Calculated properties

formula; space group; case; lab value; theory; remark; result
Ru2NiCu; P4/mmm; (110) surface, 9.0 Å film; -; r²SCAN; -; work function 4.81 eV
Ba2Au2SnAs; #187; neutral missing Au atom (v_Au) (next to 3 As), 24 atoms per supercell, pure elements as reference; -; SevenNet-l3i5 (machine-learned potential); -; energy of formation 0.79 eV
NaLa2TlS4; #10; -; -; r²SCAN; -; computed band gap 2.04 eV
CsLaCdTe3; #63; neutral missing Te atom (v_Te) (4-fold site), 36 atoms per supercell, pure elements as reference; -; GGA-PBEsol; -; energy of formation 2.51 eV
BaMg2AuSi; I4mm; -; -; HSE12s; -; mean density of states in a window of roughly ±0.4 eV centred on E_F 0.366 states/eV per atom
LaNiCuSi2; -; (100) film, about 8 Å thick (on the ordered crystal's own axes), with Au for the outermost Cu; -; SOGGA; -; computed band gap 0.00 eV
In2Al4As3Sb3; #1; S replacing As (S_As) (next to 3 Al and 1 In), 1/6 substitution; -; MS2; doubtful: it includes the strain energy of another functional's geometry; substitutional energy 0.45 eV
CsCl-type TiRu; -; Sn replacing Ti (Sn_Ti), 1/16 substitution; -; r²SCAN; -; "lattice parameter along the a axis 3.076 Å; mean dopant-site bond length (CN = 8) 2.714 Å; lattice volume change on a per-atom basis 0.863 %"
La4Pt3Au; #221; neutral missing Au atom (v_Au), 32 atoms per supercell, pure elements as reference; -; PET-MAD-S 1.6 (machine-learned potential); -; energy of formation 1.29 eV
6H-perovskite Ba3CaRu2O9; -; F replacing O (F_O) (next to 1 Ru), 1/18 substitution; -; r²SCAN; "not the ground state; doubtful: the moment doesn't fit the electron count, so bands are partly filled on this k-mesh"; "total spin moment m_s of the cell 7.456 μ_B; maximum local spin moment 1.417 μ_B"
Ga4Al4AsSb7; Cm; Cd substituting for Ga (site 2 of 4), 8.33% Cd; -; GGA-PBEsol; -; "computed widest band gap in the vicinity of the Fermi level 0.247 eV; computed HOMO-LUMO energy gap ΔE_HL 0.000 eV"
TaCu5 (101); #123; film thickness 5.2 Å; -; r²SCAN; -; specific surface energy 2.08 J/m2
Ba2WInO6; Fm-3m; Cs substituting for Ba, 1 in 8; -; GGA-PBEsol; -; substitutional energy 1.43 eV
CaHf2Ni9; #12; -; -; AM05; -; "mean density of states in a window of roughly ±0.4 eV centred on E_F 1.103 states/eV per atom; maximum local spin moment 0.000 μ_B"
Ir4Ni5; I4/mmm; -; -; PET-OMat-S (machine-learned potential); -; "stiffness matrix element C44 145.3 GPa; VRH Poisson's ratio 0.307; speed of sound (longitudinal, polycrystalline) 5.092 km s⁻¹; polycrystalline shear wave velocity 2.686 km s⁻¹; θ_D from the mean sound velocity 384.6 K"
CeTi2O6; #162; -; CeTi2O6 (C2/c): volume = 12.28 Å³/atom (diffraction); HSE06; -; average volume per atom 11.9 Å³/atom
Y3Sc2InN6; Pmm2; -; -; GGA-PBEsol; -; formation energy from the elements -1.57 eV atom⁻¹
Ti8C5; #166; Br replacing C (Br_C) (site 2 of 3), 1/10 substitution; -; r²SCAN; -; "lattice parameter along the a axis 6.257 Å; lattice parameter c 15.04 Å; mean dopant-site bond length (CN = 6) 2.396 Å; lattice volume change on a per-atom basis 5.798 %"
Nb3MoCoNiCu2; #25; -; -; SevenNet-l3i5 (machine-learned potential); doubtful: it relaxed to a cell whose proportions differ from the given one's by over 8%; ΔH_mix relative to Nb3MoCo2Cu2 (P4mm) and Nb3MoNi2Cu2 (P4mm) -6.859 meV/atom
Ir2Si (001); #62; film thickness 7.6 Å; -; HSE06; -; computed band gap 0.00 eV
Cs5Br3I2; C2/m; neutral I interstitial, 30-atom cell; -; r²SCAN; -; maximum host-atom displacement 0.739 Å
Li5ReN4 (010); #59; film thickness 13.4 Å; -; LDA; doubtful: it includes the strain energy of another functional's geometry; specific surface energy 1.08 J/m2
CaHf4Zn5; #123; -; -; r²SCAN; -; mean density of states in a window of roughly ±0.2 eV centred on E_F 0.345 states/eV per atom
Pb3Zn2S2Te3; #8; neutral Pb on the Te site (Pb_Te) (site 3 of 3), 30 atoms per supercell, pure elements as reference; -; MACE-MPA-0 (machine-learned potential); -; energy of formation 1.40 eV